Calculated properties

In the lab, Na2Te (Fm-3m) at ambient pressure shows a volume of 32.42 Å³/atom (diffraction). We ran PET-OMAD-S (machine-learned potential) on antifluorite sodium telluride (6 GPa) and found that its mean atomic volume is 26.0 Å³ per atom.